Simulation summary

Ga4P3N (space group Pm-3m), on the lattice of Ga4As3N | PET-OMat-S (machine-learned potential) | bulk modulus B_0: 49 GPa
CdO (space group Fm-3m), on the lattice of CaO | rev-vdW-DF2 | bulk modulus B_0: 110 GPa [expt.: CdO (Fm-3m): bulk modulus 147 GPa (powder, high-pressure X-ray diffraction)]
Nb2Co3Cu (space group R-3m) | PBEsol | bulk modulus B_0: 242 GPa
TlSbSeTe (space group R3m) | PET-OMAD-S (machine-learned potential) | bulk modulus B_0: 31 GPa
In2Rh (space group I4/mcm, no. 140) | SevenNet-0 (machine-learned potential) | bulk modulus B_0: 98 GPa
YAuPb (space group P63/mmc, no. 194) | HSE06 | bulk modulus B_0: 74 GPa
Mn2SeTe (space group P3m1, no. 156) | MACE-MPA-0 (machine-learned potential) (remark: not the ground state) | bulk modulus B_0: 39 GPa
titanium orthosilicate (space group F-43m, no. 216) | rigid-ion Morse (force field) | bulk modulus B_0: 109 GPa
TaV3Co4Ge4 (space group P-1, no. 2) | MACE-MPA-0 (machine-learned potential) | bulk modulus B_0: 199 GPa
TiTaGe (space group I4/mmm, no. 139) | SevenNet-0 (machine-learned potential) | bulk modulus B_0: 161 GPa
Sc2TeS (space group R3m, no. 160) | PET-OMat-S (machine-learned potential) | bulk modulus B_0: 80 GPa
Ga2AlAs2Bi (space group P3m1, no. 156) | GAM | bulk modulus B_0: 42 GPa
Cu2HgPbS3Se (space group P1, no. 1), P1 ordered phase, 50% dissimilar pairs | PET-OMAD-S (machine-learned potential) | bulk modulus B_0: 61 GPa
BaPb2Te2Se (space group Immm), on the lattice of SrPb2Te2Se | PET-OMat-S (machine-learned potential) | bulk modulus B_0: 46 GPa
Ba2IrO6 (space group Fm-3m, no. 225) | HSE06 | bulk modulus B_0: 60 GPa
ScFeC2 (space group Amm2), on the lattice of ErFeC2 | SevenNet-0 (machine-learned potential) | bulk modulus B_0: 108 GPa
Hf3V2O10 (space group R-3m, no. 166) | PET-OMat-S (machine-learned potential) | bulk modulus B_0: 247 GPa
Ca2C (space group Fm-3m, no. 225) | optB86b-vdW | bulk modulus B_0: 58 GPa
PdCoAu6 (space group I4/mmm, no. 139) | EAM (force field) | bulk modulus B_0: 175 GPa
Fe14AlSi (space group Cmmm, no. 65) | PBEsol | bulk modulus B_0: 190 GPa
Cu3In2Sn3 (space group R-3m, no. 166) | MACE-MPA-0 (machine-learned potential) | bulk modulus B_0: 56 GPa
Sc2Ti2O7 (space group Fd-3m, no. 227) | rigid-ion Morse (force field) | bulk modulus B_0: 184 GPa
Li4Au3Sb (space group I4/mmm, no. 139) | PBEsol | bulk modulus B_0: 60 GPa
barium zirconium selenide (space group I4/mcm, no. 140) | PBEsol | bulk modulus B_0: 64 GPa
TaIr3Ga2 (space group P4/mmm, no. 123), 5 GPa | PBEsol | bulk modulus B_0: 291 GPa
cadmium pyroarsenate (space group P-1, no. 2) | PBEsol | bulk modulus B_0: 92 GPa
Mg2SnSiN4 (space group Aem2, no. 39) | PET-OMat-S (machine-learned potential) | bulk modulus B_0: 135 GPa
LiTiRhGe (space group F-43m, no. 216), constrained to the LiHfRhGe lattice | PET-OMAD-S (machine-learned potential) | bulk modulus B_0: 100 GPa
InGaBi2 (space group Pmm2) | PBEsol | bulk modulus B_0: 48 GPa
Ca2Cu3PdGe2P2 (space group C2) | PET-OMat-S (machine-learned potential) | bulk modulus B_0: 88 GPa
Zr3NbCN3 (space group P4/mmm, no. 123) | MACE-MPA-0 (machine-learned potential) | bulk modulus B_0: 271 GPa
CuAgAl2Te4 (space group Ama2, no. 40) | PET-MAD-S 1.6 (machine-learned potential) | bulk modulus B_0: 47 GPa